* Ge₃Sn (Fm3̄m, #225): PBEsol V/N 20 Å3/atom
* Pb₃ZrSn₂O₉ (P3̄m1, #164): PBE V/N 14 Å3/atom
* GaAlP₂ (P3m1, #156), +0.75% uniaxial strain along [11-20]: PBE+D3 V/N 21 Å3/atom
* YSc₃AlInN₆ (Pmm2, #25): PBEsol V/N 12 Å3/atom
* gray tin (Sn): PBEsol V/N 35 Å3/atom; vs measured: volume 34.19 Å³/atom (diffraction)
* AgCu2Sn (F-43m): revPBE V/N 17 Å3/atom
* fcc Ni, at 6 GPa: SevenNet-0 (machine-learned potential) V/N 10 Å3/atom; vs measured: Ni (Fm-3m) at ambient pressure: volume 10.94 Å³/atom (diffraction)
* LiCrPBr (P3m1, #156), +1.5% biaxial strain in the (0001) plane: PBEsol V/N 18 Å3/atom
* Na₆LiCuS₄ (C2/m, #12): PBEsol V/N 22 Å3/atom
* Hg₂SSe (P4̄m2, #115): PBEsol V/N 27 Å3/atom
* K₂TlIn (F4̄3m, #216), -1.6% uniaxial strain along [110]: PET-MAD-S 1.6 (machine-learned potential) V/N 32 Å3/atom
* rock-salt GeSe: r2SCAN V/N 22 Å3/atom; vs measured: GeSe (Pnma): volume 22.91 Å³/atom (diffraction)
* Al₄P₂AsSb (Pmm2, #25): PBE+D3 V/N 23 Å3/atom
* TaNbC₂ (R3̄m, #166): PBEsol V/N 11 Å3/atom
* SnZnTe₂ (I4/mcm, #140): PBE V/N 29 Å3/atom
* Hg₅Se₄Te (I4̄m2, #119): LDA V/N 29 Å3/atom
* TiTa8AlC6 (P-6m2), -1% uniaxial strain along [11-20]: PBE V/N 13 Å3/atom
* Sn₄Ge₂SeTe₅ (P3m1, #156): SevenNet-0 (machine-learned potential) V/N 31 Å3/atom
* Fe₈PtNi₃ (P3̄m1, #164), +0.75% uniaxial strain along [0001]: MACE-MPA-0 (machine-learned potential) V/N 12 Å3/atom
* Na₂HgFeF₇ (Ima2, #46): PBE+U V/N 15 Å3/atom
* Ba₃WSe₆ (Fm3̄m, #225): PBEsol V/N 32 Å3/atom
* SrBi (Cmcm): MACE-MPA-0 (machine-learned potential) (remark: doubtful: it relaxed to a cell whose proportions differ from the given one's by over 8%) V/N 39 Å3/atom
* HfSnO₄ (R3̄m, #166): PBE V/N 11 Å3/atom
* Ba₂CaTa₃O₉ (P4/mmm, #123): MACE-MPA-0 (machine-learned potential) V/N 14 Å3/atom
* Hg₂SeTe (P3m1, #156): PBE V/N 34 Å3/atom
* Al (Fm3̄m, #225), -1.2% biaxial strain in the (110) plane: PBEsol V/N 16 Å3/atom; vs measured: unstrained Al (Fm-3m): volume 16.41 Å³/atom (diffraction)
* Cd2Ga2O5 (P-3m1), at 4 GPa: rev-vdW-DF2 V/N 11 Å3/atom
* Co21B6Ge2 (Fm-3m): PBE V/N 10 Å3/atom
* zinc-blende HfN, -1% biaxial strain in the (110) plane: PET-MAD-S 1.6 (machine-learned potential) V/N 15 Å3/atom; vs measured: unstrained HfN (Fm-3m): volume 11.53 Å³/atom (diffraction)
* Pb₂SnTiO₆ (Amm2, #38), +0.5% biaxial strain in the (001) plane: WC V/N 13 Å3/atom
* InGa₂AlP₄ (P4̄m2, #115): PBEsol V/N 21 Å3/atom
* Ta₂WS₆ (Cm, #8), +1.5% biaxial strain in the (001) plane: PBE+D3(BJ) V/N 19 Å3/atom